Calculated properties

[PBEsol] VNi3AlGa in P4mm: spectral reflectance at 589 nm = 53.55 %, real part of the complex refractive index at 589 nm = 2.972, Im(ñ) at 589 nm = 3.133, real part of the complex refractive index at 193 nm = 1.600, Im(ñ) at 193 nm = 2.643
[r2SCAN] Bi₂SnZn in Pmmn, +1% axial strain in the [001] direction: electronic density of states near the Fermi level (within about 0.2 eV) = 0.457 states/eV per atom, strain energy per atom = 0.414 meV per atom, uniaxial tensile stress (negative in compression) = 0.409 GPa
[PET-OMat-S (machine-learned potential)] RbMnTe2 in I-4m2: enthalpy of formation = -0.5 eV/atom
[r2SCAN] HgGe₂O₅ in P1̄: volume = 12 Å3/atom
[HSE06] HfFeIr2Co2Ga2 in P-4m2: magnetization M = 0.8 μB per atom
[HSE06] SnMnSe₄ in P2/m, parallel magnetic moments: electronic density of states near the Fermi level (within about 0.4 eV) = 0.187 states/eV per atom, spin polarization around the Fermi energy = 56.15 %, highest spin magnetic moment among all atomic sites = 3.742 μ_B
[PET-OMat-S (machine-learned potential)] NiPt₄RuSi₄ in Amm2, same cell size and shape as RuPt₄NiGe₄: bulk modulus B = 123 GPa
[r2SCAN] WTaSi₄ in P4/nmm: volume = 14 Å3/atom
[PET-OMAD-S (machine-learned potential)] Sb₄As₂SeS₂ in P1, ordered, space group P1: volume = 27 Å3/atom
[r2SCAN+rVV10] Ruddlesden-Popper MoSr₂O₄, +3.6% [110]/[001] shear strain: computed electronic band gap = 0.0 eV; vs measured: unstrained MoSr2O4 (I4/mmm): band gap = 0 eV (a metal, no gap)
[PBEsol] SnInO₃ in P3̄1m: CBM effective mass = 0.20 m_0
[OFR2] K2FeRuO6 in R3m, -1% uniaxial strain along [0001]: computed electronic band gap = 0.0 eV